First-principles data

According to DFT-LDA, Bi substituting for S in MgZn3S4 (P-43m) (1 in 16) has a calculated max. energy gap near E$_{F}$ of 0.945 eV and a calculated energy separation between the highest filled and lowest empty states of 0.122 eV. When Zn0.75Mg0.25S (alloy, P63mc) is measured, the band gap is 3.95 eV (film, 300 K, optical transmission).